DFT results

Calculations on Ba$_{15}$Hf$_{16}$LuO$_{48}$ (Cm) with r2SCAN0 yield a volume of 14 Å³/atom.

With r²SCAN, we obtain for FeO$_8$Re$_2$ (C2/m) a volume of 16 Å³/atom.

Calculations on O$_2$Sc$_2$Sn (I4/mmm) with r2SCAN+rVV10 yield a volume of 17 Å³/atom.

With PBE0, we obtain for itsiite (B$_2$Ba$_2$CaO$_{14}$Si$_4$) a volume of 13 Å³/atom. In the lab, it shows a volume of 13.43 Å³/atom (diffraction).